titanium(IV) oxide (TiO2) (space group #62) by GGA-PBEsol => lattice constant a 5.904 Å, unit-cell edge length b 3.719 Å, c 9.021 Å
α-ZrSi (space group Pnma) by GGA-PBEsol => lattice constant a 6.942 Å, unit-cell edge length b 3.771 Å, c 5.275 Å, density 5.738 g/cc, ⟨dNN⟩ 2.586 Å, minimum interatomic distance 2.455 Å; vs experiment: a = 6.993, b = 3.784, c = 5.3 Å (powder, Debye-Scherrer XRD, on the paper's own axes), density = 5.66 g/cm³ (FeB type)
h-tungstic oxide (space group #191) by GGA-PBEsol => lattice constant a 7.403 Å, c 3.808 Å, density 6.389 g/cc, ⟨dNN⟩ 1.905 Å, minimum interatomic distance 1.904 Å; vs experiment: a = 7.298, c = 3.899 Å (diffraction); WO3 (P21/c): density = 7.16 g/cm³
Ga4PbSi (space group #160) by GGA-PBEsol => lattice constant a 3.923 Å, c 28.03 Å
Sn2Si3Ge5 (space group I-4m2), Al substituting for Si (site 2 of 2), 1 in 9 by GGA-PBEsol => lattice constant a 4.071 Å, c 29.19 Å, average nearest-neighbor distance at the 4-coordinate dopant site 2.485 Å, relative change in volume per atom 0.684 %
SnSb2Te4 (space group #166), substitutional bismuth on the tellurium site (6-fold site), 1 in 16 by rev-vdW-DF2 => lattice constant a 4.356 Å, c 41.31 Å, average nearest-neighbor distance at the 6-coordinate dopant site 3.148 Å, relative change in volume per atom -0.855 %
BiSbSeTe2, substitutional arsenic on the selenium site in a sheet, 1 in 4 by GGA-PBE => lattice constant a 4.257 Å, unit-cell edge length b 7.429 Å, out-of-plane distance between the outermost atoms 7.219 Å, average nearest-neighbor distance at the 6-coordinate dopant site 3.020 Å, relative variation of the area per atom -0.598 %
copper monoxide (CuO) (space group #131) by GGA-PBE => lattice constant a 2.952 Å, c 5.161 Å
InPbTe2, (110) film, about 13 Å thick ({100} on the underlying cubic axes) by GGA-PBEsol => lattice constant a 6.302 Å, unit-cell edge length b 6.306 Å, ⟨dNN⟩ 3.053 Å, out-of-plane distance between the outermost atoms 9.838 Å
CaPd5 (space group P6/mmm), Sr substituting for Ca, under +1.6% of biaxial strain in the (0001) plane, 1 in 6 by GGA-PBEsol => lattice constant a 5.341 Å, c 4.343 Å, average nearest-neighbor distance at the 18-coordinate dopant site 3.344 Å, relative change in volume per atom 0.123 %
MnCo3 (space group #123) by GGA-PBEsol => lattice constant a 3.979 Å, c 2.793 Å, density 8.699 g/cc, ⟨dNN⟩ 2.431 Å, mean separation ⟨d⟩ between cobalt and its 8 closest neighbors 2.431 Å
LiC (space group #71) by GGA-PBEsol => lattice constant a 3.573 Å, unit-cell edge length b 4.808 Å, c 5.307 Å; vs experiment: a = 3.656, b = 4.834, c = 5.442 Å (single crystal, powder X-ray diffraction, on the paper's own axes)